First-principles data

At the r²SCAN level, cubic CoGaGe (F-43m) (remark: without LO-TO splitting) shows a highest-frequency Γ mode without LO–TO splitting of 225 1/cm.
At the PBEsol level, ZnPb2HgS4 (P-42m) (on the lattice of ZnCd2HgS4) (remark: without LO-TO splitting) shows a highest-frequency Γ mode without LO–TO splitting of 372 1/cm.
At the r²SCAN level, monoclinic Cu2CdSnSTe3 (Cm) (remark: without LO-TO splitting) shows a highest-frequency Γ mode without LO–TO splitting of 288 1/cm.
At the HSE06+D3(BJ) level, rhombohedral Ti3S3Se2Te (R3) (remark: without LO-TO splitting) shows a highest-frequency Γ mode without LO–TO splitting of 390 1/cm.
At the r²SCAN level, tetragonal sodium zinc arsenate (NaZnAsO4) (I-4) (under uniaxial strain of -2% in the [100] direction) (remark: without LO-TO splitting) shows a highest-frequency Γ mode without LO–TO splitting of 841 1/cm.
At the PET-OMAD-S (machine-learned potential) level, hexagonal CaPtAl (P-62m) (remark: without LO-TO splitting) shows a highest-frequency Γ mode without LO–TO splitting of 332 1/cm.
According to PET-MAD-S 1.6 (machine-learned potential), orthorhombic NbZr2C (Cmcm) (remark: without LO-TO splitting) has a highest-frequency Γ mode without LO–TO splitting of 490 1/cm.
At the LDA level, rhombohedral WTeO6 (R-3) (remark: without LO-TO splitting) shows a highest-frequency Γ mode without LO–TO splitting of 959 1/cm.
At the HSE06 level, tetragonal NbRuSi (P4/nmm) (remark: without LO-TO splitting) shows a highest-frequency Γ mode without LO–TO splitting of 378 1/cm.
At the HSE06+D3 level, 1T-platinum disulphide (P-3m1) (-1.5% isotropic strain within the (10-10) plane) (remark: without LO-TO splitting) shows a highest-frequency Γ mode without LO–TO splitting of 356 1/cm. Experiment gives PtS2 (P-3m1) a highest zone-centre phonon of 343 cm⁻¹ (film, Raman).
At the PBEsol level, SrHfO3 (R-3c) (remark: doubtful; without LO-TO splitting) shows a highest-frequency Γ mode without LO–TO splitting of 812 1/cm.
According to r²SCAN+D3(BJ), α-carbon monoxide (under 1.5 GPa pressure) (remark: without LO-TO splitting) has a highest-frequency Γ mode without LO–TO splitting of 2195 1/cm. In experiments on CO (P213) at ambient pressure, the highest zone-centre phonon is 2139 cm⁻¹ (Raman scattering).